Simulation summary

[GGA-PBEsol] Mg2 O3 Zn1 (P3m1, no. 156), under biaxial strain of -2.4% in the (0001) plane, other dimensions fixed: computed energy band gap = 2.02 eV
[optB88-vdW] Au1 Cu1 Sn2 (P3m1, no. 156): average volume per atom = 21.7 Å³/atom
[GGA-PBEsol] C2 Cr1 Ti1 (R3̄m, no. 166): average volume per atom = 8.9 Å³/atom
[PBE+D3(BJ)] Hf1 S4 Sn1 (C2/m, no. 12): calculated density = 5.285 g/cm³, mean NN distance = 2.550 Å, a = 23.88 Å, b lattice parameter = 3.627 Å, length of lattice vector c = 6.365 Å, angle β between the conventional lattice vectors a and c = 104.1 °
[WC] Mo1 S4 V1 (P6̄m2, no. 187) (remark: doubtful: it includes the strain energy of another functional's geometry): heat of formation = -1.13 eV per atom
[r²SCAN+D3(BJ)-ATM] Se1 Te1 Zr1, two-dimensional structure: EA = 4.90 eV
[vdW-DF-C09] C1 N1 Ni2 (P4/mmm, no. 123): average volume per atom = 8.3 Å³/atom
[PET-OMat-S (machine-learned potential)] C2 N3 Ta5 (R3̄m, no. 166): average volume per atom = 11.0 Å³/atom
[GGA-PBEsol] Co1 Ge1 Ti1 (P6̄2m, no. 189): heat of formation = -0.67 eV per atom
[GGA-PBE] Ag3 Co3 Sn2 (Pmm2, no. 25), +1% isotropic strain within the (100) plane (remark: doubtful: the k-mesh, or the interpolation on it, may be too coarse): net magnetization = 0.59 μ_B/atom
[GGA-PBE] In2GaSb3 (Pm), +3% uniaxial strain along [001], other dimensions held: mean NN distance = 2.801 Å, minimum first-shell coordination distance d_min of In = 2.843 Å, longest In bond length in the first coordination shell = 2.932 Å
[GGA-PBE] Al2 Ba1 O6 Sn1 (R3, no. 146): computed Eg^dir = 1.830 eV
[SevenNet-0 (machine-learned potential)] ordered Hf₀.₇₅Zr₀.₂₅O₂ (P4̄m2, no. 115), +2% isotropic strain within the (100) plane: average volume per atom = 11.7 Å³/atom
[PET-OMAD-S (machine-learned potential)] Al1 N3 Sc1 Y1 (Cm, no. 8), +3% uniaxial strain parallel to [010]: average volume per atom = 11.4 Å³/atom
[PBE+U] As1 Ga2 Gd5 (Amm2, no. 38): a = 6.462 Å, b lattice parameter = 15.15 Å, length of lattice vector c = 8.726 Å
[GGA-PBEsol] Lu2 O3 (R3̄c, no. 167): average volume per atom = 13.5 Å³/atom [experiment: Lu2 O3 (I213): volume 14.02 Å³/atom (diffraction)]
[HSE06+D3(BJ)] In2 Se4 Zn1 (I4̄, no. 82), -2% isotropic strain within the (001) plane: computed energy band gap = 1.86 eV [experiment: unstrained In2 Se4 Zn1 (defect chalcopyrite, I-4): band gap 1.82 eV (298 K)]
[GGA-PBE] Hf1 N2 Ta1 (P6̄m2, no. 187): density of states within about 0.2 eV of the Fermi energy = 0.324 states/eV per atom, Fermi-surface average of vF = 4.917 10⁵ m/s
[GGA-PBE] Al1 N6 Sc5 (C2/m, no. 12), +1% isotropic strain within the (001) plane: a = 10.02 Å, b lattice parameter = 4.514 Å, length of lattice vector c = 6.263 Å, calculated density = 4.157 g/cm³, mean NN distance = 2.185 Å, minimum first-shell coordination distance d_min of Sc = 2.195 Å
[GFN1-xTB (tight binding)] S1 Se1 W1, two-dimensional structure, biaxially strained in plane by +0.8%: lowest ω_opt(Γ) (< 0 if imaginary) = 210.9 cm-1
[GGA-PBEsol] MnNi4Co5 (P3m1), +3% uniaxial strain along [1-100]: computed energy band gap = 0.00 eV
[HSE06 hybrid DFT] MgZn3Se2Te2 (P3m1), +1.6% biaxial strain in the (0001) plane: computed energy band gap = 1.71 eV
[r2SCAN meta-GGA] 3R-GaSe, +1% isotropic strain within the (0001) plane: electron band mass = 0.14 m_e [experiment: unstrained GaSe (phase not stated): electron mass 1.6 m_e (along c, indirect-gap conduction band minimum)]
[GLLB-SC] WMoS2Se2 (Pm), -4.5% biaxial strain in the (001) plane: computed Eg^dir = 1.606 eV [experiment: WMoS2Se2 (alloy, P63/mmc): optical gap 1.74 eV (nanostructure, UV-Vis absorbance)]
[EAM (force field)] Fe1 Ni2 Pd1 (Pmm2, no. 25), sheared by +1.5% between the [010] and [100] axes: E_strained − E_unstrained = 0.724 meV per atom, τ_shear = 1.265 GPa
[GGA-PBEsol] ordered Cd₀.₅Hg₀.₅Se₀.₅Te₀.₅ (P3m1, no. 156): arithmetic mean of the Voigt and Reuss shear moduli = 13.45 GPa, VRH Young's modulus = 36.71 GPa, c11 = 63.75 GPa, c12 = 38.45 GPa, c13 = 31.79 GPa, c33 = 77.00 GPa
[HSE06@PBE] Hf1 S1 Se1 (C2/m, no. 12), sheared by +2.25% between the [010] and [001] axes: computed energy band gap = 1.13 eV
[GGA-PBEsol] Ba3 O9 Ti2 Zr1 (P4mm, no. 99), -3.6% isotropic strain within the (001) plane: E_strained − E_unstrained = 27.69 meV per atom, average in-plane stress (σxx + σyy)/2 (tensile > 0) = -8.297 GPa
[r2SCAN meta-GGA] 4H-SiC (P63mc), started as P63mc: ΔE (vs. Cm phase) = -302.5 meV per atom
[PET-OMat-S (machine-learned potential)] Li1 Ni1 S2 Se2 (P2/m, no. 10): arithmetic mean of the Voigt and Reuss shear moduli = 18.89 GPa, VRH Young's modulus = 50.49 GPa
[PBE+D3(BJ)] GaBi (P4/nmm): computed energy band gap = 0.00 eV
[GGA-PBE] In4P3As (P-4m2): heat of formation = -0.23 eV per atom